Compound & Symmetry & System & Method & Result & expt. \\
\hline
NaTi2MoO6 & Cm, #8 & - & r2SCAN+U & mean atomic volume 13.7 Å3/atom & - \\
Y3BiTe6 & Pm, #6 & - & DFT (PBE) & mean atomic volume 36.6 Å3/atom & - \\
YBiS3 & Pnma, #62 & - & hybrid DFT (HSE06) & calculated direct band gap 2.35 eV & - \\
EuCuScTe3 & Cmcm, #63 & - & DFT (PBEsol) & Hubbard-I f-to-conduction-band excitation energy 2.0 eV & - \\
CuB3S4 & P2_1/m, #11 & - & DFT (PBE) & mean atomic volume 14.9 Å3/atom & - \\
RbAuBr3Cl & C2 & - & r2SCAN+rVV10 & mean atomic volume 31.2 Å3/atom & - \\
LiF & P4_2/mnm, #136 & compare: structure & DFT (PBEsol) & V_PBEsol 10.44 Å3/atom; formation energy calculated with the PBEsol functional -2.926 eV per atom & LiF (Fm-3m): volume 8.17 Å³/atom (diffraction), formation enthalpy -612 kJ/mol, or -3.17 eV/atom (standard enthalpy) \\
Sc2S3-type Lu2Se3 & - & - & DFT (r2SCAN) & mean atomic volume 27.1 Å3/atom & - \\